rVV10 predicts that BeSe [P4/nmm] (-1% uniaxial strain along [100]) (remark: without LO-TO splitting) has a highest phonon wavenumber at q = 0 (without LO–TO splitting) of 595 cm^-1. When BeSe (F-43m) is measured, the highest zone-centre phonon is 501 cm⁻¹ (film, Raman scattering).
r2SCAN meta-GGA predicts that Sc6InAgZn4 [I4/mmm] has a min. optical phonon freq. at Γ (imag. as negative) of 50.68 cm^-1.
r2SCAN+D3(BJ) gives HfTiSi2C4 [#156] a me* of 0.60 mₑ.
MVS predicts that Zn2Cd3S3Te2 [C2] has a me* of 0.18 mₑ.
MN15 gives Zn4S3Se [#160] a calculated Eg (direct) of 4.095 eV.
PET-OMat-S (machine-learned potential) gives CaIn2S4 [#66] a bulk modulus of 35 GPa.
PET-OMAD-S (machine-learned potential) predicts that pyrite-type SiO2 [Pa-3] (at 3 GPa) has a min. optical phonon freq. at Γ (imag. as negative) of 326.4 cm^-1.
SOGGA gives CuZnAs [#186] an atomic volume of 17 Å3/atom.